Simulation summary

crystal & space group & theory & volume per atom [Å³/atom] & experiment \\
\hline
CeSn3 & Pm-3m & vdW-DF2 & 30.3 & volume 26.14 Å³/atom (diffraction) \\